Calculated properties

crystal & symmetry & case & observed & theory & volume per atom [Å3/atom] \\
\hline
Sc2BiSe & P63/mmc & - & - & r2SCAN+rVV10 & 23.7 \\
TlCu15Mo8O32 & C2 & - & - & r2SCANh & 14.1 \\
Sr2Cu5Al5 & Amm2 & - & - & r²SCAN & 18.3 \\
HfCuSi2 & P4/nmm & - & - & r²SCAN & 15.1 \\
Sc5Sb4Se & Immm & - & - & r2SCAN+rVV10 & 24.2 \\
Cd$_{2}$Cu$_{2}$Ba$_{2}$S$_{5}$ & C2/m & - & - & r2SCAN+rVV10 & 22.6 \\
Cu$_{4}$RbS$_{3}$ & P4/mmm & - & - & r²SCAN & 18.0 \\
Sc4TiN4 & I4/m & - & - & r²SCAN & 12.3 \\
TaCoO₄ & I4₁md, No. 109 & NM calculation & - & r2SCAN+rVV10 & 10.2 \\
Cd5OS4 & I-4m2 & - & - & HSE & 23.3 \\
TlPO4 & Cmcm & - & volume = 12.73 Å³/atom (diffraction) & r²SCAN & 13.1 \\
Pt$_{5}$Co & Cmmm & - & - & r²SCAN & 14.8 \\
Bi$_{2}$AsS$_{2}$ & P$\bar{1}$ & - & - & r2SCAN+D4 & 27.8 \\
BaSr15Sc32O64 & Fmm2 & - & - & r²SCAN & 12.6 \\
RuW$_{31}$ & Fm$\bar{3}$m & - & - & r²SCAN & 15.8 \\
NaB3 & P4/mbm & - & - & HSE & 9.9 \\
Al$_{13}$Rh$_{4}$ & C2/m & - & - & r²SCAN & 15.4 \\
HfW2 & I4/mmm & - & HfW2 (Fd-3m): volume = 18.16 Å³/atom (diffraction) & r²SCAN & 17.5 \\
IrFe$_{2}$B$_{2}$ & P4/mbm & - & - & r²SCAN & 9.8 \\
Ru$_{3}$Cd$_{2}$O$_{8}$ & C2/m & - & - & r²SCAN & 12.3 \\
Hf2MoSi2 & P4/mbm & - & - & r²SCAN & 16.6 \\
NbGe & Immm & - & - & r²SCAN & 17.7 \\
Au$_{5}$Ag & Cm & - & - & r²SCAN & 17.5 \\
Pr3Re2O9 & P-1 & - & - & r²SCAN & 13.6 \\
SnZr$_{15}$O$_{32}$ & P1 & - & - & r2SCAN0 & 11.1 \\
Pt$_{7}$B$_{3}$ & P6$_{3}$mc & - & - & r²SCAN & 13.0 \\
ordered In$_{0.875}$Al$_{0.125}$As & F$\bar{4}$3m & - & - & r²SCAN & 27.7 \\
ZrCrSbO$_{6}$ & P4$_{2}$nm & - & - & r2SCAN+U & 11.5 \\
GdNaO$_{2}$ & I4$_{1}$/amd & - & volume = 14.28 Å³/atom (diffraction) & r²SCAN & 14.1 \\
CuRbF$_{4}$ & I4/mcm & - & - & r2SCAN+U & 17.1 \\
BaThP$_{2}$O$_{8}$ & C2/c & - & - & r²SCAN & 13.6 \\
GaLi$_{2}$BS$_{4}$ & I$\bar{4}$ & - & - & r²SCAN & 17.4 \\